First-principles data

SrPbZn2O2S2 (P3m1), +2.4% uniaxial strain along [11-20], other dimensions held by DD-r²SCANH => computed Eg^dir 3.730 eV, median of the energy distribution of optical transitions 7.433 eV
Ba₆SnO₈ (barium tin oxide) (Fm3̄m, cubic) by hybrid DFT (HSE06) => computed Eg^dir 2.906 eV, hole effective mass (harmonic mean over directions) 1.073 m₀
ordered Mg₀.₅Cd₀.₅S (P3m1, trigonal) by hybrid DFT (HSE06) => computed Eg^dir 3.017 eV, hole effective mass (harmonic mean over directions) 0.576 m₀
TlGaF₆ (thallium gallium fluoride) (R3̄, rhombohedral), (0001) plane strained biaxially by +3% by revM06 => computed Eg^dir 7.215 eV
Pb₃S₂Br₂ (C2/m, monoclinic) by hybrid DFT (HSE06) => computed Eg^dir 1.912 eV
Li₂AgF₃ (lithium silver fluoride) (P3̄m1, trigonal) by DFT (PBEsol) => computed Eg^dir 2.299 eV
PbSnHgSe₃ (lead tin mercury selenide) (P2₁/m, monoclinic) by mBJ => computed Eg^dir 1.077 eV
Ag₂HgSiSe₂Te₂ (Pm, monoclinic) by hybrid DFT (HSE06) => computed Eg^dir 0.586 eV
CsNaOsO4 (I-4), +1% uniaxial strain along [001] by hybrid DFT (HSE06) => computed Eg^dir 2.463 eV, strain energy 0.352 meV per atom, uniaxial normal stress (compression negative) 0.178 GPa
Ba₂La₂O₅ (barium lanthanum oxide) (P4/mmm, tetragonal) by DFT (r2SCAN) => computed Eg^dir 2.479 eV
KBa₂O₆Br (R3̄, rhombohedral) by hybrid DFT (HSE06) => computed Eg^dir 3.775 eV, median of the energy distribution of optical transitions 11.38 eV
PbH₄ (lead hydride) (C2/c, monoclinic), 1 GPa by evGW@r²SCAN => computed Eg^dir 7.067 eV
Cd5Zn3S7Te (Cm) by DFT (PBEsol) => computed Eg^dir 0.946 eV
Ga₇P₂As₄Sb (R3m, rhombohedral) by HSE12s => computed Eg^dir 0.581 eV
InPbIO₆ (P312, trigonal) by hybrid DFT (HSE06) => computed Eg^dir 3.627 eV, hole effective mass (harmonic mean over directions) 0.635 m₀
ordered SnSe₀.₅Te₀.₅, ultrathin sheet by hybrid DFT (HSE06) => computed Eg^dir 0.923 eV
C9H5N (P-1), +0.75% biaxial strain in the (001) plane by HSE06+D3(BJ) => computed Eg^dir 3.947 eV
Cd4Hg2SeTe5 (Cm) by HSE12 => computed Eg^dir 1.095 eV
C3H12AlN (R3m), +3.6% biaxial strain in the (11-20) plane by v2-sregTM => computed Eg^dir 5.488 eV
AgAuCdSiS₄ (I4̄, tetragonal) by GW (G₀W₀@HSE06) => computed Eg^dir 1.900 eV
ordered Sc₀.₂Al₀.₈N (Immm, orthorhombic) by hybrid DFT (HSE06) => computed Eg^dir 3.412 eV, hole effective mass (harmonic mean over directions) 0.488 m₀, median of the energy distribution of optical transitions 9.972 eV [measured: Sc0.2Al0.8N (wurtzite, P63mc): band gap 5.4 eV (film, optical absorption)]
Ba₂ScTaO₆ (barium scandium tantalum oxide) (P4/mmm, tetragonal) by DFT (r2SCAN) => computed Eg^dir 1.615 eV [measured: Ba2ScTaO6 (Fm-3m): band gap 4.66 eV (powder, diffuse reflectance)]
Ag₂HfS₂Se (C2/m, monoclinic) by hybrid DFT (HSE06) => computed Eg^dir 2.139 eV
Ag₄B₄TeSSe₆ (P1, triclinic) by hybrid DFT (HSE06) => computed Eg^dir 2.339 eV
CsLuCl₂Br₂ (R3m, rhombohedral), 1.5 GPa by HSE06@PBE => computed Eg^dir 5.898 eV
Cd5SeTe4 (I-4) by DFT (LDA) => computed Eg^dir 0.416 eV [measured: Cd5SeTe4 (alloy, F-43m): band gap 1.43 eV (photoluminescence)]
BaSr₂CaS₄ (barium strontium calcium sulfide) (Cmmm, orthorhombic), (001) plane strained biaxially by -3% by hybrid DFT (HSE06) => computed Eg^dir 3.096 eV, hole effective mass (harmonic mean over directions) 0.537 m₀, strain energy 17.15 meV per atom, average in-plane stress (σxx + σyy)/2 (tensile > 0) -3.416 GPa
TlPbSbBr₆ (P312, trigonal) by HSE12s => computed Eg^dir 2.872 eV, hole effective mass (harmonic mean over directions) 0.702 m₀
elemental sulfur (S) (P2₁/c, monoclinic) by M05-2X => computed Eg^dir 6.111 eV
ZnNbVO₆ (zinc niobium vanadium oxide) (Cm, monoclinic), +2% strain along [100], no Poisson relaxation by M08-HX => computed Eg^dir 7.473 eV
Ga3Al2P2Sb3 (I-4m2), +1.5% shear strain between [110] and [001] by hybrid DFT (HSE06) => computed Eg^dir 0.950 eV, strain energy 0.888 meV per atom, τ 0.748 GPa
zinc-blende aluminium nitride, 6 GPa by evGW0@r²SCAN => computed Eg^dir 6.730 eV [measured: AlN (F-43m): smallest direct gap 5.93 eV (film, spectroscopic ellipsometry)]